Benchmark for Cs2PdI2Cl4 (I4/mmm)

Lattice constant c
- calculated, HSE: 9.093 Å
- calculated, r²SCAN: 8.916 Å
- experiment: 8.991 Å (diffraction)

Volume
- calculated, r²SCAN: 33.49 Å³/atom
- calculated, PET-OMat-S (machine-learned potential): 35.28 Å³/atom
- calculated, r2SCAN+rVV10: 32 Å³/atom
- calculated, GGA-PBEsol: 31.51 Å³/atom
- calculated, HSE: 34.92 Å³/atom
- calculated, the RPA on the volume (on PBEsol's orbitals): 32.42 Å³/atom
- calculated, GGA-PBE: 35.25 Å³/atom
- calculated, HSEsol: 32.23 Å³/atom
- experiment: 33.15 Å³/atom (diffraction)

Lattice constant a
- calculated, r²SCAN: 8.223 Å
- calculated, HSE: 8.314 Å
- experiment: 8.146 Å (diffraction)